Calculated properties

cubic Pb2ScNbO6 (Fm-3m)
functional: HSE06
a: 8.118 Å
calculated density: 8.047 g/cm^3
mean NN distance: 2.164 Å

CrCo2Ge (P4/mmm), -0.8% biaxial strain in the (110) plane
functional: PBEsol
a: 3.932 Å
lattice parameter c: 2.947 Å
calculated density: 8.841 g/cm^3
mean NN distance: 2.457 Å
minimum first-shell coordination distance d_min of Co: 2.457 Å
maximum distance from Co to its first-shell neighbors: 2.947 Å

BaSiP2O8 (C2/m)
functional: HSE06
a: 7.967 Å
lattice constant b: 4.954 Å
lattice parameter c: 7.665 Å
calculated density: 3.912 g/cm^3
mean NN distance: 1.643 Å
conventional unit cell angle β: 94.14 deg

Sr2Cu3O5 (Cmmm), ε_biax = -2% in the (010) plane
functional: r2SCAN
a: 3.837 Å
lattice constant b: 19.65 Å
lattice parameter c: 3.404 Å
calculated density: 5.769 g/cm^3
mean NN distance: 2.036 Å
minimum first-shell coordination distance d_min of Sr: 2.565 Å
experimental value: Sr2Cu3O5 (Cmmm): a = 3.929 Å (290 K, powder X-ray diffraction, on the paper's own axes)

B19 TiPd (Pmma)
functional: r2SCAN
a: 4.568 Å
lattice constant b: 2.782 Å
lattice parameter c: 4.872 Å
calculated density: 8.275 g/cm^3
mean NN distance: 2.727 Å
experimental value: a = 4.56 Å (powder, X-ray diffraction, on the paper's own axes)

Ta3AgAu (Fmm2), I4mm order
functional: r2SCAN
a: 4.766 Å
lattice constant b: 4.768 Å
lattice parameter c: 15.42 Å
calculated density: 16.07 g/cm^3
mean NN distance: 2.827 Å

Cu2CdSnS4 (Fmm2)
functional: r2SCAN
a: 7.896 Å
lattice constant b: 7.902 Å
lattice parameter c: 10.88 Å
calculated density: 4.761 g/cm^3
mean NN distance: 2.356 Å
experimental value: Cu2CdSnS4 (tetragonal, I-42m): density = 4.77 g/cm³ (calculated from X-ray cell)

Li9BiSb2 (Immm), ε_biax = +1.5% in the (001) plane
functional: HSE06
a: 4.718 Å
lattice constant b: 6.651 Å
lattice parameter c: 13.90 Å
calculated density: 3.921 g/cm^3
mean NN distance: 2.839 Å
minimum first-shell coordination distance d_min of Li: 2.828 Å